First-principles data

PET-OMat-S (machine-learned potential) gives Cs2AuScH6 (Cm) (remark: without LO-TO splitting) an ω_max(Γ) of 1913 cm-1.
vdW-DF2 predicts that PbRuTeO6 (P312) (P = 5 GPa) (remark: without LO-TO splitting) has an ω_max(Γ) of 609 cm-1.
DFT (PBEsol) predicts that RbBiIn2I6 (R3) (remark: without LO-TO splitting) has an ω_max(Γ) of 105 cm-1.
rVV10 predicts that WHfS3Se (P3m1) (remark: without LO-TO splitting) has an ω_max(Γ) of 335 cm-1.
DFT (PBEsol) gives Te2SeSO8 (Cm) (+1% equibiaxial strain in (010)) (remark: without LO-TO splitting) an ω_max(Γ) of 940 cm-1.
rVV10 predicts that V3S2 (I4/mmm) (at 6 GPa) (remark: without LO-TO splitting) has an ω_max(Γ) of 404 cm-1.
DFT (PBEsol) gives YAgSn (F-43m) (remark: without LO-TO splitting) an ω_max(Γ) of 169 cm-1.
MACE-MPA-0 (machine-learned potential) predicts that TaW2N3 (P63mc) (remark: without LO-TO splitting) has an ω_max(Γ) of 500 cm-1.
r2SCAN meta-GGA predicts that FeSi-type ruthenium monosilicide (remark: without LO-TO splitting) has an ω_max(Γ) of 446 cm-1.
DFT (PBEsol) gives sodium tetraiodoaluminate (NaAlI4) (I-4) (in the CuAlI4 lattice) (remark: without LO-TO splitting) an ω_max(Γ) of 344 cm-1.
DFT-LDA predicts that LaSH (P-6m2) (remark: without LO-TO splitting) has an ω_max(Γ) of 1157 cm-1.
optB88-vdW predicts that nitrogen (N) (C2221) (P = 3 GPa) (remark: without LO-TO splitting) has an ω_max(Γ) of 2436 cm-1. Experiment gives N2 (Pa-3) at ambient pressure a highest zone-centre phonon of 2328 cm⁻¹ (Raman).
r2SCAN meta-GGA gives YTi2N3 (I4/mmm) (remark: without LO-TO splitting) an ω_max(Γ) of 607 cm-1.
DFT (PBEsol) predicts that YRhAu2 (I4/mmm) (remark: without LO-TO splitting) has an ω_max(Γ) of 191 cm-1.
PET-OMat-S (machine-learned potential) gives In4BAs5 (R3m) (remark: without LO-TO splitting) an ω_max(Γ) of 581 cm-1.
BEEF-vdW gives Pd2AuSn2 (P-3m1) (remark: without LO-TO splitting) an ω_max(Γ) of 159 cm-1.
EAM (force field) gives PtCu5 (P-62m) (remark: without LO-TO splitting) an ω_max(Γ) of 277 cm-1.
DFT (PBEsol) predicts that TaWMoP3 (R3) (remark: without LO-TO splitting) has an ω_max(Γ) of 410 cm-1.
DFT (PBEsol) gives Cu2MnSnSSe3 (Cm) (remark: without LO-TO splitting) an ω_max(Γ) of 308 cm-1.
PET-OMat-S (machine-learned potential) gives CaRhP (P63/mmc) (remark: without LO-TO splitting) an ω_max(Γ) of 363 cm-1.
DFT (PBEsol) gives TiRu2CN2 (Cm) (remark: without LO-TO splitting) an ω_max(Γ) of 632 cm-1.
MACE-MPA-0 (machine-learned potential) gives ordered Rb0.5K0.5Se0.5S0.5 (P3m1) (remark: without LO-TO splitting) an ω_max(Γ) of 334 cm-1.
r2SCAN meta-GGA predicts that ordered Mg0.5Zn0.5S0.25Te0.75 (Pm) (remark: without LO-TO splitting) has an ω_max(Γ) of 315 cm-1.
DFT-LDA predicts that carbon tetrachloride (CCl4) (I-42m) (remark: without LO-TO splitting) has an ω_max(Γ) of 723 cm-1.
SOGGA gives ZnPbF6 (R-3) (remark: without LO-TO splitting) an ω_max(Γ) of 522 cm-1.
r2SCAN meta-GGA gives Ni2AuCd (P4/mmm) (-0.5% uniaxial strain along [100]) (remark: without LO-TO splitting) an ω_max(Γ) of 225 cm-1.
HSE06 hybrid DFT predicts that ordered In0.75Al0.25Sb0.25P0.75 (Pmm2) (in the In3AlAsP3 lattice) (remark: without LO-TO splitting) has an ω_max(Γ) of 433 cm-1.
DFT (PBEsol) gives α-tin monosulfide (P = 4 GPa) (remark: without LO-TO splitting) an ω_max(Γ) of 282 cm-1.
DFT (PBEsol) predicts that ZrTi2NbN4 (R3m) (remark: without LO-TO splitting) has an ω_max(Γ) of 575 cm-1.
DFT (PBEsol) predicts that gallium oxide (Ga2O3) (R-3) (P = 9 GPa) (remark: without LO-TO splitting) has an ω_max(Γ) of 710 cm-1. In experiments on Ga2O3 (beta, monoclinic, C2/m) at ambient pressure, the highest zone-centre phonon is 767.3 cm⁻¹ (293 K, polarized micro-Raman).
HSE06 hybrid DFT gives K2Pd3Se4 (Fmmm) (remark: without LO-TO splitting) an ω_max(Γ) of 257 cm-1.
r2SCAN meta-GGA predicts that ordered Cd0.25Zn0.75Se0.25Te0.75 (Pmm2) (in the MgZn3SeTe3 lattice) (remark: without LO-TO splitting) has an ω_max(Γ) of 204 cm-1.